DFT results

With DFT (r2SCAN), we obtain for Ta4NiSi (I422) a worst-axis ρ_0λ of 39.5 ×10⁻¹⁶ Ω m².
Calculations on Ta6ZrC3S6 (C2/m) with hybrid DFT (HSE06) yield a calculated bandgap energy of 0.00 eV.
With r²SCAN+rVV10 shifted to the HSE06 gap, we obtain for C22H14F2 (P-1) a zero-frequency electronic refractive index of 1.86, a high-frequency dielectric constant of 3.47, an index of refraction at 589 nm of 1.94, a long-wavelength birefringence of 0.333, a birefringence at 589 nm of 0.395 and an Abbe number V_d of 15.
With DFT (r2SCAN), we obtain for ordered Ta0.9375Nb0.0625 (Cmmm) an electronic density of states at the Fermi level N(E_F) of 1.27 per eV per atom.
Calculations on In4PdCa (Cmcm) with DFT (r2SCAN) yield an electronic density of states at the Fermi level N(E_F) of 0.32 per eV per atom.
Calculations on K2ZnN4H8 (P-1) with DFT (r2SCAN) yield a density of states effective mass for electrons of 0.45 m_e, an effective density of states in the conduction band at 300 K of 7.5e+18 cm⁻³, a spacing of the two lowest CBs of 2.31 eV, a hole effective mass of 2.0 m_e, a hole DOS effective mass of 3.1 m_e and a N_v at 300 K of 1.3e+20 cm⁻³.
With DFT (r2SCAN), we obtain for ordered Sr1.5Ca0.5NpN3 (C2/m) an electric field gradient V_zz at Ca of -5.47 ×10²¹ V/m², a quadrupole asymmetry parameter for calcium of 0.27, a magnitude of e²qQ/h at the Ca site of 5.39 MHz and a position of the highest-frequency peak in the calcium NQR spectrum of 1.15 MHz.
Calculations on ScInSe3 (Cmc21) with r²SCAN+rVV10 shifted to the HSE06 gap yield an index of refraction along a at a wavelength of 589 nm of 3.68, a refractive index for 589 nm light polarised parallel to the b-axis of 3.09 and a refractive index along the c axis at 589 nm of 3.56.
Calculations on La7Ni2Ag (P4/mbm) with DFT (r2SCAN) yield an average Bader charge of La of 0.68 e, an average Bader charge of Ni of -1.63 e and an average Bader charge of Ag of -1.51 e.
Calculations on Mg2Ag2In (C2/c) with DFT (r2SCAN) yield a bare conduction-electron plasma energy E_p of 6.39 eV, a minimum unscreened ħω_p over polarizations of 5.90 eV, a lowest plasmon energy of 10.85 eV, a localized surface plasmon resonance quality factor −ε_1/ε_2 at 633 nm of 0.45, an opaque-surface solar absorptance α_sol of 27 % and a luminous transmittance of a 10 nm thick film of 14 %.
Experiment gives YH3 (P-3c1) a volume of 9.57 Å³/atom (diffraction). With DFT (r2SCAN), we obtain for cubic YH3 an average volume per atom of 8.6 A^3/atom.
Calculations on ScNi2Al5 (I4/mmm) with DFT (r2SCAN) yield an E_form of -0.57 eV/atom.
Calculations on ordered In0.125Ga0.875As (F-43m) with DFT (r2SCAN) yield a density of states effective mass for electrons of 0.048 m_e, an effective density of states in the conduction band at 300 K of 2.6e+17 cm⁻³, a spacing of the two lowest CBs of 0.47 eV, a hole effective mass of 0.39 m_e, a hole DOS effective mass of 1.4 m_e and a N_v at 300 K of 4e+19 cm⁻³.
With DFT (r2SCAN), we obtain for Al7Ir5Y6 (P63/mcm) an ω_p of 1.67 eV, an rms electron group velocity at E_F of 2.13 ×10⁵ m/s, an interconnect figure of merit ρλ of 40.5 ×10⁻¹⁶ Ω m², a minimum unscreened plasma frequency of 1.52 eV, a largest principal plasma frequency of 1.95 eV and a ρλ product along the best axis of 30.8 ×10⁻¹⁶ Ω m².
With DFT (r2SCAN), we obtain for In10CuAgS16 (P-4m2) a hydrostatic pressure coefficient of the energy gap of 73.2 meV/GPa, a calculated bandgap volume deformation potential α_V of -5.44 eV and an incompressibility K of 74.3 GPa.
Calculations on SrAl2Cm2O7 (I4/mmm) with DFT (r2SCAN) yield a largest on-site spin moment (sphere-integrated) of 6.39 Bohr magnetons.
With r²SCAN shifted to the HSE06 gap, we obtain for LuKGe2O6 (C2/c) a zero-frequency electronic refractive index of 1.73, a high-frequency dielectric constant of 3.01, an index of refraction at 589 nm of 1.75, a long-wavelength birefringence of 0.035, a birefringence at 589 nm of 0.036 and an Abbe number V_d of 53.
With DFT (r2SCAN), we obtain for Al4Pd3Sr2Si (P-4m2) a spectral width of the indefinite-permittivity range of 0.00 eV and a mean ε2 over 800–2500 nm (interband only, no Drude term) of 37.
Calculations on SnFeLa (P4/nmm) with DFT (r2SCAN) yield a magnetization M of 0.00 μB per atom.
With DFT (r2SCAN), we obtain for In2Pd8V (C2/m) an electric field gradient V_zz at V of 1.10 ×10²¹ V/m², a quadrupole asymmetry parameter for vanadium of 0.27, a magnitude of e²qQ/h at the V site of 1.38 MHz, a position of the highest-frequency peak in the vanadium NQR spectrum of 0.294 MHz, an electric field gradient V_zz at In of -4.47 ×10²¹ V/m² and a quadrupole asymmetry parameter for indium of 0.39.
With DFT (r2SCAN), we obtain for the Mössbauer signal from 119Sn nuclei in Sn2La3Ca (Ibam) an isomer shift (IS) at the Sn site relative to CaSnO3 or SnO2 of 1.84 mm/s, a quadrupole splitting (QS) at the Sn site of -0.31 mm/s, an electric field gradient V_zz at Sn of 3.70 ×10²¹ V/m² and a quadrupole asymmetry parameter for tin of 0.15.
Calculations on CrBiS2 (R-3m) with DFT (r2SCAN) yield an average volume per atom of 21.9 A^3/atom.
With DFT (r2SCAN), we obtain for AuSc2C (P63/mmc) an imaginary part of the dielectric constant due to interband transitions at 3 eV of 12 and an imaginary part of the dielectric constant due to interband transitions at 5 eV of 4.8.
With r²SCAN+U shifted to the HSE06 gap, we obtain for VKCl2F2 (Cmmm) a zero-frequency electronic refractive index of 1.66, a high-frequency dielectric constant of 2.75, an index of refraction at 589 nm of 1.69, a long-wavelength birefringence of 0.153, a birefringence at 589 nm of 0.171 and an Abbe number V_d of 22.